Simulation summary

hybrid DFT (HSE06) run on trigonal Ca3S2Se (space group #164) finished: computed band gap = 3.14 eV
mBEEF run on monoclinic Na2La2Se3S (space group #8) finished: computed band gap = 2.90 eV
hybrid DFT (HSE06) run on cubic YZn4Ag (space group #216), lattice fixed to that of YPd4Ag finished: computed band gap = 0.00 eV
DFT-PBEsol run on orthorhombic CaB2Se4 (space group #66), lattice fixed to that of CaB2S4 finished: computed band gap = 0.99 eV
HSE12s run on orthorhombic NbIr (space group #65) finished: computed band gap = 0.00 eV; vs expt.: NbIr (phase not stated): band gap 0 eV (a metal, no gap)
r²SCAN+D3(BJ) run on trigonal Zr3S2Se4 (space group #164), lattice fixed to that of Pt3S2Se4 finished: computed band gap = 0.00 eV
DFT (LDA) run on trigonal W3Mo3Al2C4 (space group #164) finished: computed band gap = 0.00 eV
HISS+SOC run on rhombohedral Pb3Zn2Se5 (space group #160) finished: computed band gap = 1.20 eV
SCAN+rVV10 run on trigonal BaSrPd2Ga2 (space group #164) finished: computed band gap = 0.00 eV
DFT (LDA) run on orthorhombic Pt2As (space group #71), lattice fixed to that of Ni2As finished: computed band gap = 0.00 eV
DFT (r2SCAN) run on cubic SrH2 (space group #225) finished: computed band gap = 1.21 eV
r²SCANh+SOC run on rhombohedral NaAg2YCl6 (space group #148) finished: computed band gap = 4.58 eV
r²SCAN+D3(BJ) run on Ga2AlPAs2 (space group I-4m2), -0.8% biaxial strain in the (001) plane finished: computed band gap = 1.75 eV
SCAN run on trigonal InAl2PAs2 (space group #156) finished: computed band gap = 1.22 eV
optB88-vdW run on trigonal NbHf2SiC4 (space group #156) finished: computed band gap = 0.00 eV
DD-RSH-CAM run on trigonal ZrPbPtS6 (space group #156) finished: computed band gap = 0.86 eV
DFT-PBEsol run on hexagonal Ti4AsN2S (space group #187) finished: computed band gap = 0.00 eV
DD-PBE0 run on orthorhombic GaAl2N3 (space group #44), under 20 GPa finished: computed band gap = 5.14 eV; vs expt.: GaAl2N3 (alloy, P63mc): band gap 4.87 eV (film, optical transmittance and reflectance)
hybrid DFT (HSE06) run on rhombohedral In3Ga4P4As3 (space group #160), lattice fixed to that of In3Al4P4As3 finished: computed band gap = 0.78 eV
DD-r²SCANH run on zinc-blende CdS, +0.8% [111] uniaxial strain finished: computed band gap = 2.59 eV; vs expt.: unstrained CdS (cubic, F-43m): band gap 2.5 eV (298 K)
r²SCAN+D3(BJ)-ATM run on tetragonal CaMgZn2Al (space group #119), (001) in-plane biaxial strain of -0.75% finished: computed band gap = 0.00 eV
optB88-vdW run on monoclinic RhCuTe4 (space group #10), under 2 GPa finished: computed band gap = 0.00 eV
r²SCAN+SOC run on tetragonal TiTe (space group #109) finished: computed band gap = 0.00 eV
BEEF-vdW run on tetragonal Sr2CaAlN3 (space group #123) finished: computed band gap = 0.00 eV
AM05 run on trigonal CaMg2N2O8 (space group #147) finished: computed band gap = 5.10 eV
hybrid DFT (HSE06) run on CsCl-type RhZr finished: computed band gap = 0.00 eV; vs expt.: RhZr (phase not stated): band gap 0 eV (a metal, no gap)
hybrid DFT (HSE06) run on wurtzite ZnSe (space group #186), (11-20) in-plane biaxial strain of -1% finished: computed band gap = 2.51 eV; vs expt.: unstrained ZnSe (wurtzite, P63mc): band gap 2.8 eV (0 K, direct)
TASK run on Rh2Cu3 (space group I4/mmm), at 8 GPa finished: computed band gap = 0.00 eV
hybrid DFT (HSE06) run on tetragonal MgHgSn2As4 (space group #82) finished: computed band gap = 0.41 eV
HSE06+D3(BJ) run on trigonal GaPSiSe (space group #156), lattice fixed to that of GaPSiS finished: computed band gap = 1.13 eV
rMGGAC run on monoclinic Ca3PBrI2 (space group #6), lattice fixed to that of Cd3PBrI2 finished: computed band gap = 2.90 eV
hybrid DFT (HSE06) run on tetragonal TiRu5Al4 (space group #123) finished: computed band gap = 0.00 eV